{"formula": "tetragonal VMoO5", "sg": "No. 85", "case": "F_O (1-fold site), 10% F doping", "xc": "B1WC", "remark": "doubtful", "calculated max. energy gap near EF [eV]": 1.209, "experiment": "undoped VMoO5 (P4/n): optical gap = 0.9 eV (direct allowed extrapolation, lower of two edges, photoacoustic spectroscopy)"}
{"formula": "monoclinic Sr2ZnTeO6", "sg": "No. 12", "case": "Ag_Zn, 1/4 substitution", "xc": "DFT-HSE06", "remark": "doubtful", "calculated max. energy gap near EF [eV]": 1.789, "experiment": "undoped Sr2ZnTeO6 (C2/m): band gap = 4.14 eV (powder, 298 K, diffuse reflectance)"}